Computed values

Task: estimate the GGA-PBEsol result for ordered MgSn0.5Si0.5N2 (No. 82) (-1% isotropic strain within the (001) plane).
Answer: m_e* 0.26 m₀

Task: estimate the rSCAN result for Li2TaPO6 (No. 148).
Answer: direction-averaged hole mass m_h (harmonic mean) 2.613 m₀

Task: estimate the MACE-MPA-0 (machine-learned potential) result for Sr2ScNbO6 (Pmm2).
Answer: volume 13.9 A^3/atom

Task: estimate the LAK result for TiSn3Te8 (No. 166) (remark: doubtful: it includes the strain energy of another functional's geometry).
Answer: E_form -0.15 eV/atom

Q: What does GGA-PBE give for a 2D sheet of SnPtSe4 (ΔL/L_0 = +2.4% along the in-plane direction orthogonal to a shortest lattice vector, other dimensions clamped)?
A: The CBM depth below vacuum is 4.64 eV.

Q: What does GGA-PBEsol give for ordered LiFeP0.5As0.5 (No. 99) (+3% equibiaxial strain in (110), other strain components zero)?
A: The density of states within about 0.2 eV of the Fermi energy is 0.564 states/eV per atom, the E_strained − E_unstrained is 12.88 meV/atom and the average in-plane stress (σ_xx + σ_yy)/2 (tensile > 0) is 4.728 GPa.

Q: What does PBEsol+D3(BJ) give for ordered In0.5Ga0.5Se0.5Te0.5 (No. 160) (+1.5% isotropic strain within the (0001) plane) (remark: doubtful: the gap is so narrow that the bands may be crossed or inverted)?
A: The computed energy band gap is 0.04 eV.

Task: estimate the GGA-PBEsol result for InAl4Sb5 (Cm).
Answer: volume 30.3 A^3/atom

Q: What does CHGNet 0.3.0+D3(BJ) (machine-learned potential) give for CdGa2SnO6 (No. 164) (-1% isotropic strain within the (0001) plane)?
A: The volume is 12.4 A^3/atom.

Q: What does PET-OMat-S (machine-learned potential) give for Ca2Fe2OS2F2 (No. 139)?
A: The shear modulus (VRH average) is 34.89 GPa, the VRH Young's modulus is 90.15 GPa, the elastic modulus C11 is 161.7 GPa, the elastic modulus C12 is 66.11 GPa, the elastic modulus C13 is 38.04 GPa and the elastic modulus C33 is 85.68 GPa.

Task: estimate the PET-OMAD-S (machine-learned potential) result for TaSiC2 (No. 25) (remark: doubtful: it includes the strain energy of another functional's geometry).
Answer: E_form 0.39 eV/atom

Q: What does WC give for rock-salt CaS (Fm-3m)?
A: The computed direct band gap is 3.078 eV.
Experimentally, it has a smallest direct gap of 5.3 eV.

Q: What does SevenNet-l3i5 (machine-learned potential) give for α-gallium oxide (No. 167)?
A: The E_form is -1.82 eV/atom.
As measured, Ga2O3 (C2/m) has a formation enthalpy of -1080 kJ/mol (298 K).

Task: estimate the GGA-PBE result for a 2D sheet of molybdenum disulfide (MoS2) (uniaxial strain ε_yy = +0.5%, y in-plane and ⊥ shortest lattice vector).
Answer: E_strained − E_unstrained 0.230 meV/atom and in-plane uniaxial stress (+ tensile, − compressive) 0.611 N/m

Task: estimate the PBE+D3(BJ) result for ZrTiSe4 (P2/m) (+0.5% biaxial strain in the (100) plane).
Answer: volume 22.5 A^3/atom
In experiments on unstrained ZrTiSe4 (P2/m), the volume is 23.13 Å³/atom (diffraction).

Q: What does PET-OMat-S+D3(BJ) (machine-learned potential) give for tetragonal perovskite lead titanate (remark: doubtful: it relaxed to a cell whose proportions differ from the given one's by over 8%)?
A: The volume is 12.9 A^3/atom.
In the lab, it shows a volume of 12.62 Å³/atom (298 K, diffraction).